Computed values

We ran DFT (LDA) on InAl2P3 (P3m1) and found that its single-crystal elastic constant C33 is 158.1 GPa and its single-crystal elastic constant C44 is 36.54 GPa.
In the lab, HfB2 (P6/mmm) shows a Poisson's ratio of 0.12 (298 K) and a Debye temperature of 499 K (calorimetric, low-temperature heat capacity). We ran DFT-r2SCAN on AlB2-type HfB2 and found that its single-crystal elastic constant C33 is 470.3 GPa, its single-crystal elastic constant C44 is 273.5 GPa, its Poisson's ratio from the Hill-averaged bulk and shear moduli is 0.131, its polycrystalline longitudinal sound velocity is 7.329 km/s, its aggregate shear-wave velocity V_S is 4.776 km/s and its θ_D^el is 727.1 K.
We ran AM05 on In2GaAlAs4 (P-42m) and found that its single-crystal elastic constant C33 is 91.30 GPa, its single-crystal elastic constant C44 is 42.82 GPa, its Poisson's ratio from the Hill-averaged bulk and shear moduli is 0.267, its empirical Vickers hardness estimate is 5.042 GPa, its polycrystalline longitudinal sound velocity is 4.585 km/s and its aggregate shear-wave velocity V_S is 2.583 km/s.
When Zr3Si3N8 (P-6) is calculated with DFT-PBEsol, the single-crystal elastic constant C33 is 293.6 GPa, the single-crystal elastic constant C44 is 21.45 GPa, the Poisson's ratio from the Hill-averaged bulk and shear moduli is 0.388, the polycrystalline longitudinal sound velocity is 6.315 km/s, the aggregate shear-wave velocity V_S is 2.698 km/s and the θ_D^el is 381.2 K.
We ran DFT-PBEsol on SrPbSn2O6 (P4/mmm) and found that its single-crystal elastic constant C33 is 299.9 GPa, its single-crystal elastic constant C44 is 81.15 GPa, its Poisson's ratio from the Hill-averaged bulk and shear moduli is 0.263, its polycrystalline longitudinal sound velocity is 6.011 km/s, its aggregate shear-wave velocity V_S is 3.409 km/s and its θ_D^el is 474.1 K.
When Ge7Si3 (R3m) is calculated with GFN1-xTB (tight binding), the single-crystal elastic constant C33 is 132.5 GPa and the single-crystal elastic constant C44 is 33.51 GPa.
We ran DFT-PBE on Cu2InGaO4 (P-3m1) and found that its single-crystal elastic constant C33 is 368.4 GPa, its single-crystal elastic constant C44 is 23.16 GPa, its Poisson's ratio from the Hill-averaged bulk and shear moduli is 0.356, its polycrystalline longitudinal sound velocity is 5.535 km/s, its aggregate shear-wave velocity V_S is 2.620 km/s and its θ_D^el is 374.7 K.
When Be3CS (P3m1) is calculated with PBE+D3(BJ), the single-crystal elastic constant C33 is 62.72 GPa and the single-crystal elastic constant C44 is 3.25 GPa.
When ZnSiN2 (R-3m) is calculated with DFT-PBEsol, the single-crystal elastic constant C33 is 501.9 GPa, the single-crystal elastic constant C44 is 70.75 GPa, the Poisson's ratio from the Hill-averaged bulk and shear moduli is 0.280, the polycrystalline longitudinal sound velocity is 8.527 km/s, the aggregate shear-wave velocity V_S is 4.716 km/s and the θ_D^el is 764.6 K.
When GaAs (F-43m) is measured, the longitudinal speed of sound is 5.12 km/s and the transverse speed of sound is 3.35 km/s (300 K). When GaAs (phase not stated) is measured, the Knoop hardness is 750 kgf/mm² (single crystal, 25 g indentation load). When GaAs (sphalerite, F-43m) is measured, the Poisson's ratio is 0.29. When WZ GaAs is calculated with DFT-r2SCAN, the single-crystal elastic constant C33 is 164.9 GPa, the single-crystal elastic constant C44 is 38.55 GPa, the Poisson's ratio from the Hill-averaged bulk and shear moduli is 0.232, the empirical Vickers hardness estimate is 7.120 GPa, the polycrystalline longitudinal sound velocity is 5.057 km/s and the aggregate shear-wave velocity V_S is 2.989 km/s.
When Ba2ScTaO6 (P4/mmm) is calculated with DFT-PBEsol, the single-crystal elastic constant C33 is 270.4 GPa and the single-crystal elastic constant C44 is 89.60 GPa.
When rorisite (CaFCl) (P4/nmm) is calculated with AM05, the single-crystal elastic constant C33 is 69.53 GPa, the single-crystal elastic constant C44 is 32.35 GPa, the Poisson's ratio from the Hill-averaged bulk and shear moduli is 0.282, the polycrystalline longitudinal sound velocity is 5.504 km/s, the aggregate shear-wave velocity V_S is 3.033 km/s and the θ_D^el is 390.7 K.
When Sb2AlNP2 (P3m1) is calculated with DFT-PBEsol, the single-crystal elastic constant C33 is 92.01 GPa and the single-crystal elastic constant C44 is 18.05 GPa.
When hexagonal diamond Si (P63/mmc) is calculated with DFT-PBE, the single-crystal elastic constant C33 is 206.1 GPa and the single-crystal elastic constant C44 is 48.97 GPa.
Measurements on PtSe2 (layered, P-3m1) find a C33 of 31.8 GPa (film, low-frequency Raman and coherent phonon spectroscopy). When 1T-PtSe2 (P-3m1) is calculated with PBE+D3(BJ), the single-crystal elastic constant C33 is 61.68 GPa and the single-crystal elastic constant C44 is 45.07 GPa.
In experiments on GeTe (R3m), the Poisson's ratio is 0.27 (resonant ultrasound spectroscopy at room temperature), the longitudinal speed of sound is 2.98 km/s (polycrystal, 300 K, resonant ultrasound), the transverse speed of sound is 1.8 km/s (polycrystal, resonant ultrasound spectroscopy) and the Debye temperature is 166 K (calorimetric, from liquid-helium-range heat capacity). We ran DFT-PBEsol on α-GeTe (R3m) and found that its single-crystal elastic constant C33 is 57.19 GPa, its single-crystal elastic constant C44 is 41.44 GPa, its Poisson's ratio from the Hill-averaged bulk and shear moduli is 0.200, its polycrystalline longitudinal sound velocity is 3.749 km/s, its aggregate shear-wave velocity V_S is 2.297 km/s and its θ_D^el is 254.0 K.
We ran PBE+D3(BJ) on MoSSe (P-3m1) and found that its single-crystal elastic constant C33 is 65.74 GPa, its single-crystal elastic constant C44 is 20.98 GPa and its Poisson's ratio from the Hill-averaged bulk and shear moduli is 0.207.
When Li2TiF6 (P4_2/mnm) is calculated with DFT-r2SCAN, the single-crystal elastic constant C33 is 109.8 GPa, the single-crystal elastic constant C44 is 31.73 GPa, the Poisson's ratio from the Hill-averaged bulk and shear moduli is 0.258, the polycrystalline longitudinal sound velocity is 5.731 km/s, the aggregate shear-wave velocity V_S is 3.273 km/s and the θ_D^el is 493.9 K.
We ran DFT (LDA) on 2H-WTe2 and found that its single-crystal elastic constant C33 is 66.63 GPa, its single-crystal elastic constant C44 is 29.85 GPa and its Poisson's ratio from the Hill-averaged bulk and shear moduli is 0.181.
When HgS (P3221) is measured, the C33 is 48.6 GPa (α (cinnabar)), the C44 is 21.4 GPa (cinnabar, single crystal), the longitudinal speed of sound is 2.4 km/s (cinnabar) and the transverse speed of sound is 1.27 km/s (cinnabar). When HgS (phase not stated) is measured, the Debye temperature is 152 K (calorimetric, extrapolated to 0 K). We ran DFT-PBEsol on cinnabar (HgS) (P3221) and found that its single-crystal elastic constant C33 is 55.76 GPa, its single-crystal elastic constant C44 is 21.53 GPa, its Poisson's ratio from the Hill-averaged bulk and shear moduli is 0.210, its polycrystalline longitudinal sound velocity is 2.305 km/s, its aggregate shear-wave velocity V_S is 1.396 km/s and its θ_D^el is 161.2 K.
When rutile IrO2 is calculated with optB88-vdW, the single-crystal elastic constant C33 is 620.0 GPa, the single-crystal elastic constant C44 is 100.2 GPa and the Poisson's ratio from the Hill-averaged bulk and shear moduli is 0.361.
As measured, AlN (P63mc) at ambient pressure has a C33 of 388.5 GPa (single crystal, 300 K) and a C44 of 118 GPa. When 2H-AlN (under 10 GPa) is calculated with PBEsol+D3(BJ), the single-crystal elastic constant C33 is 381.4 GPa and the single-crystal elastic constant C44 is 115.0 GPa.
Experimentally, CdTe (F-43m) has a Debye temperature of 158 K. Experimentally, CdTe (zincblende, F-43m) has a Poisson's ratio of 0.41, a longitudinal speed of sound of 3.4 km/s (300 K) and a transverse speed of sound of 1.7 km/s (300 K). When wurtzite CdTe is calculated with DFT-PBE, the single-crystal elastic constant C33 is 65.51 GPa, the single-crystal elastic constant C44 is 9.55 GPa, the Poisson's ratio from the Hill-averaged bulk and shear moduli is 0.363, the polycrystalline longitudinal sound velocity is 3.145 km/s, the aggregate shear-wave velocity V_S is 1.459 km/s and the θ_D^el is 147.6 K.
When ScIn2GaO6 (R3) is calculated with DFT (LDA), the single-crystal elastic constant C33 is 255.7 GPa, the single-crystal elastic constant C44 is 72.86 GPa, the Poisson's ratio from the Hill-averaged bulk and shear moduli is 0.329, the polycrystalline longitudinal sound velocity is 6.782 km/s, the aggregate shear-wave velocity V_S is 3.425 km/s and the θ_D^el is 508.4 K.
We ran DFT-PBE on Ni6AlSn2 (P-62m) and found that its single-crystal elastic constant C33 is 155.7 GPa and its single-crystal elastic constant C44 is 45.28 GPa.
When TaSiC2 (P6_3mc) is calculated with DFT-PBE, the single-crystal elastic constant C33 is 395.3 GPa and the single-crystal elastic constant C44 is 58.59 GPa.
When Cs3HBr2 (P-6m2) is calculated with DFT (LDA), the single-crystal elastic constant C33 is 38.46 GPa, the single-crystal elastic constant C44 is 6.61 GPa, the Poisson's ratio from the Hill-averaged bulk and shear moduli is 0.349, the polycrystalline longitudinal sound velocity is 2.322 km/s, the aggregate shear-wave velocity V_S is 1.119 km/s and the θ_D^el is 110.9 K.
We ran DFT-PBE on wurtzite AlSb (P6_3mc) and found that its single-crystal elastic constant C33 is 104.5 GPa and its single-crystal elastic constant C44 is 23.02 GPa.
When Se (P3121) is measured, the C33 is 83.6 GPa (at room temperature, on a single crystal), the C44 is 14.9 GPa (hexagonal, single crystal, 300 K) and the Poisson's ratio is 0.27 (from measured elastic constants, ultrasonic). When trigonal Se (P3121) is calculated with MS2, the single-crystal elastic constant C33 is 74.13 GPa, the single-crystal elastic constant C44 is 12.94 GPa and the Poisson's ratio from the Hill-averaged bulk and shear moduli is 0.249.
When ordered W0.5Mo0.5Te2 (P-6m2) is calculated with r2SCAN+rVV10, the single-crystal elastic constant C33 is 44.25 GPa, the single-crystal elastic constant C44 is 18.95 GPa and the Poisson's ratio from the Hill-averaged bulk and shear moduli is 0.193.
We ran DFT-PBE on GaAlP2 (R3m) and found that its single-crystal elastic constant C33 is 162.9 GPa, its single-crystal elastic constant C44 is 43.34 GPa, its Poisson's ratio from the Hill-averaged bulk and shear moduli is 0.244, its empirical Vickers hardness estimate is 7.409 GPa, its polycrystalline longitudinal sound velocity is 6.779 km/s and its aggregate shear-wave velocity V_S is 3.943 km/s.
When MgB2F8 (P-3m1) is calculated with PBE+D3(BJ), the single-crystal elastic constant C33 is 19.37 GPa, the single-crystal elastic constant C44 is 18.48 GPa and the Poisson's ratio from the Hill-averaged bulk and shear moduli is 0.198.